Computed values

zinc blende beryllium selenide in F-43m, cubic was studied in LDA (VWN) (remark: doubtful: it includes the strain energy of another functional's geometry), where its energy relative to wurtzite equals -5.62 meV/atom.
A free-standing 2D crystal of hafnium disulfide (+0.75% biaxial strain in its plane) was studied in DFT (PBEsol), where its lowest Γ-point phonon frequency excluding acoustic modes (imaginary reported as negative) equals 154.5 cm⁻¹.
Within vdW-DF2, CdSnO2 in P4mm, tetragonal is found to have a computed band gap of 1.2 eV.
In3GaSb2P2 in Cmm2 (at 1 GPa) was studied in DFT (PBEsol), where its lowest Γ-point phonon frequency excluding acoustic modes (imaginary reported as negative) equals 43.24 cm⁻¹.
PbH2 in Pnma was studied in MACE-MPA-0 (machine-learned potential), where its atomic volume equals 17 Å³/atom.
ZrPtS4 in P2/m, monoclinic (+6.75% shear strain between [010] and [001]) was studied in PBE+D3(BJ), where its average nearest-neighbor distance ⟨d_NN⟩ equals 2.445 Å, its distance from zirconium to the closest atom in its first coordination shell equals 2.536 Å and its longest Zr–neighbour distance in the first coordination sphere equals 2.575 Å.
WTeO3Se3 in Cmm2, orthorhombic (at 2 GPa) was studied in DFT-LDA, where its longest W–neighbour distance in the first coordination sphere equals 1.826 Å and its volumetric strain equals -5.555 %.
Within PBE0, BST50 in Pm, monoclinic (at 4 GPa) is found to have a computed E_g (direct) of 4.628 eV. When BaSrTi2O6 (alloy, Pm-3m) is measured, the smallest direct gap is 3.96 eV (film, optical transmittance).